{"compound": "ScAl3O6", "space_group": "Cm", "system": "+0.5% biaxial strain in the (100) plane", "method": "rigid-ion Morse (force field)", "mean atomic volume [Å3/atom]": 9.9}
{"compound": "monoclinic zirconium tantalum carbide (ZrTa2C3)", "space_group": "P2_1/m, #11", "method": "SevenNet-0 (machine-learned potential)", "mean atomic volume [Å3/atom]": 11.8}
{"compound": "orthorhombic ordered Al0.5Ga0.5P0.5As0.5", "space_group": "Pmc2_1, #26", "system": "under 1.5 GPa pressure", "method": "CHGNet 0.3.0 (machine-learned potential)", "mean atomic volume [Å3/atom]": 21.5}
{"compound": "PbBiSbTe4", "space_group": "I-4m2", "method": "r2SCAN", "mean atomic volume [Å3/atom]": 35.9}
{"compound": "orthorhombic magnesium tin antimonide (Mg6SnSb)", "space_group": "Amm2, #38", "method": "LDA", "mean atomic volume [Å3/atom]": 23.0}
{"compound": "δ′-NbN", "space_group": "P63/mmc", "system": "+1.6% biaxial strain in the (0001) plane", "experimental value": "unstrained NbN (P63/mmc): volume 10.55 Å³/atom (diffraction)", "method": "MACE-MPA-0 (machine-learned potential)", "mean atomic volume [Å3/atom]": 11.1}
{"compound": "alpha-quartz SiO2", "space_group": "P3221", "system": "+1% uniaxial strain along [0001]", "experimental value": "unstrained SiO2 (P3221): volume 12.54 Å³/atom (diffraction)", "method": "WC", "mean atomic volume [Å3/atom]": 13.1}
{"compound": "monoclinic ordered Zr0.5Ti0.5O2", "space_group": "P2/c, #13", "method": "PBE", "mean atomic volume [Å3/atom]": 13.1}
{"compound": "HfTi3O8", "space_group": "Cmmm", "system": "+1.5% biaxial strain in the (100) plane", "method": "PBEsol", "mean atomic volume [Å3/atom]": 11.2}
{"compound": "monoclinic Sn4Ge3Si5", "space_group": "Cm, #8", "system": "(010) in-plane biaxial strain of +2%", "method": "PET-OMAD-S (machine-learned potential)", "mean atomic volume [Å3/atom]": 28.1}
{"compound": "hexagonal titanium molybdenum nitride (TiMoN2)", "space_group": "P6_3/mmc, #194", "system": "under 8 GPa pressure", "method": "PBEsol", "mean atomic volume [Å3/atom]": 9.4}
{"compound": "fluorite CaF2", "experimental value": "volume 13.59 Å³/atom (diffraction)", "method": "revPBE+D3(BJ)", "mean atomic volume [Å3/atom]": 14.0}
{"compound": "monoclinic molybdenum chromium oxide (MoCr3O8)", "space_group": "P2/m, #10", "method": "PET-OMat-S (machine-learned potential)", "mean atomic volume [Å3/atom]": 10.5}
{"compound": "tetragonal thallium indium antimonide (TlInSb2)", "space_group": "P4/mmm, #123", "method": "PBEsol", "mean atomic volume [Å3/atom]": 27.7}
{"compound": "trigonal ordered Sn0.5Si0.5Pb2", "space_group": "P3m1, #156", "system": "under 3 GPa pressure", "method": "PET-MAD-S 1.6 (machine-learned potential)", "mean atomic volume [Å3/atom]": 34.0}
{"compound": "hexagonal ordered Ta0.5Nb0.5Co2", "space_group": "P-6m2, #187", "system": "opposite spins on successive (11-20) layers", "method": "PBE", "mean atomic volume [Å3/atom]": 12.6}
{"compound": "monoclinic MoW2S5Se", "space_group": "Cm, #8", "system": "under uniaxial strain of -2% in the [010] direction", "method": "PET-MAD-S 1.6+D3(BJ) (machine-learned potential)", "mean atomic volume [Å3/atom]": 18.0}
{"compound": "orthorhombic Ru11Pt intermetallic", "space_group": "Pmm2, #25", "method": "r2SCAN", "mean atomic volume [Å3/atom]": 13.6}
{"compound": "monoclinic NbCl2Br2", "space_group": "Cm, #8", "system": "under 1.5 GPa pressure", "method": "PET-OMat-S+D3(BJ) (machine-learned potential)", "mean atomic volume [Å3/atom]": 25.0}
{"compound": "monoclinic NiPdGeSi", "space_group": "Pm, #6", "method": "PBEsol", "mean atomic volume [Å3/atom]": 13.9}
{"compound": "orthorhombic barium yttrium manganese oxide (Ba2YMn3O7)", "space_group": "Pmmm, #47", "method": "PBE+U", "mean atomic volume [Å3/atom]": 14.6}
{"compound": "cubic TiMo intermetallic", "space_group": "Pm-3m, #221", "method": "MS2", "mean atomic volume [Å3/atom]": 15.6}
{"compound": "beta-Sb2Te3", "space_group": "C2/m", "system": "at 2 GPa", "experimental value": "Sb2Te3 (R-3m) at ambient pressure: volume 31.97 Å³/atom (302 K, diffraction)", "method": "PBE+D3(BJ)", "mean atomic volume [Å3/atom]": 29.3}
{"compound": "cubic perovskite SnCsF3", "experimental value": "SnCsF3 (P21/c): volume 22.72 Å³/atom (296 K, diffraction)", "method": "PBE", "mean atomic volume [Å3/atom]": 22.5}
{"compound": "δ-MoN", "space_group": "P6_3mc, #186", "experimental value": "volume 10.01 Å³/atom (diffraction)", "method": "optB88-vdW", "mean atomic volume [Å3/atom]": 10.2}
{"compound": "A15 V3As", "system": "(110) in-plane biaxial strain of +1%", "method": "PET-OMat-S (machine-learned potential)", "mean atomic volume [Å3/atom]": 13.4}
{"compound": "orthorhombic ordered AlSe0.5S0.5", "space_group": "Pmn2_1, #31", "system": "under 2 GPa pressure", "method": "PET-OMat-S (machine-learned potential)", "mean atomic volume [Å3/atom]": 23.6}
{"compound": "orthorhombic ordered Ta0.5Nb0.5As0.5P0.5", "space_group": "Imm2, #44", "system": "under 7.5 GPa pressure", "method": "PBE", "mean atomic volume [Å3/atom]": 16.2}
{"compound": "trigonal ordered Cd0.5Zn0.5Se", "space_group": "P3m1, #156", "method": "PBE", "mean atomic volume [Å3/atom]": 26.7}
{"compound": "orthorhombic FeMg2OF4", "space_group": "Cmcm, #63", "method": "PBE+U", "mean atomic volume [Å3/atom]": 12.6}
{"compound": "MgCNi3", "space_group": "Pm-3m", "method": "PBE", "mean atomic volume [Å3/atom]": 11.1}
{"compound": "α-Sn", "space_group": "Fd-3m", "system": "-0.5% biaxial strain in the (111) plane", "experimental value": "unstrained Sn (Fd-3m): volume 34.19 Å³/atom (diffraction)", "method": "MACE-MPA-0 (machine-learned potential)", "mean atomic volume [Å3/atom]": 35.6}